Compound; Symmetry; Case; Functional; Result; measured
WMoCo6; P4/mmm; -; SevenNet-0 (machine-learned potential); volume 12 Å^3/atom; -
Al2CoCu; #123; under uniaxial strain of +2.4% in the [110] direction; DFT-r2SCAN; "mean density of states in a window of roughly ±0.2 eV centred on EF 0.495 states/eV per atom; avg. Fermi velocity vF 4.253 10⁵ m/s; E_strained − E_unstrained 4.419 meV/atom; tension-positive uniaxial stress 4.934 GPa"; -
BaO4RuSr; #107; biaxially strained by -4.5% in the (001) plane, cell otherwise fixed; DFT-PBE; "mean density of states in a window of roughly ±0.2 eV centred on EF 0.387 states/eV per atom; E_strained − E_unstrained 68.78 meV/atom; average in-plane stress (tensile positive) -19.63 GPa"; -
ordered CuGaS1.5Se0.5; #7; -; PET-OMat-S+D3(BJ) (machine-learned potential); volume 19 Å^3/atom; -
NaNbO3; R3c; -; DFT-PBEsol; calculated energy band gap 2.7 eV; NaNbO3 (Pbcm): band gap 3.4 eV (approximate typical value)
Na3PS4 (sodium tetrathiophosphate); #217; -; DFT-PBEsol; volume 21 Å^3/atom; Na3PS4 (P-421c): volume 21.44 Å³/atom (300 K, diffraction)
C3Si; #115; -; PET-OMat-S (machine-learned potential); volume 8 Å^3/atom; -
alpha-cobalt metal; #194; -; DFT-PBEsol; "unit-cell edge length a 2.453 angstrom; c-axis length 3.963 angstrom; crystal density 9.475 g/cm³; average nearest-neighbor distance 2.436 angstrom; shortest Co nearest-neighbor distance 2.436 angstrom"; a = 2.51, c = 4.1 Å (α, hcp), density 8.7 g/cm³ (cast)
ordered Ga0.5Al0.125In0.375As; #160; -; DFT-HSE06; calculated energy band gap 1.0 eV; -
ordered Hf0.5Zr0.5O2; #7; under uniaxial strain of -0.5% in the [001] direction; PET-MAD-S 1.6 (machine-learned potential); volume 11 Å^3/atom; -
ordered Mg0.25Cd0.25Zn0.5Se; #156; at the lattice parameters of MgCdZn2S4; HSE06@PBE; calculated minimum direct energy gap 2.198 eV; -
Gd2Ge2Mg; #127; under uniaxial strain of +0.75% in the [001] direction; MACE-MPA-0 (machine-learned potential); volume 23 Å^3/atom; unstrained Gd2Ge2Mg (P4/mbm): volume 22.77 Å³/atom (diffraction)
wurtzite InN; P63mc; -; GFN1-xTB (tight binding); volume 17 Å^3/atom; volume 15.39 Å³/atom (diffraction)
CsGeI3 (cesium triiodogermanate); #160; -; MACE-MPA-0 (machine-learned potential); "G_Hill 5.89 GPa; VRH-averaged elastic modulus E 15.07 GPa; elastic constant C11 20.31 GPa; elastic constant C12 7.43 GPa; elastic constant C13 7.91 GPa; elastic constant C33 15.91 GPa"; -
Hf3O8Si; #10; -; WC; calculated minimum direct energy gap 2.934 eV; -
In2TeS; Fmmm; -; DFT-r2SCAN; formation energy per atom -0.4 eV/atom; -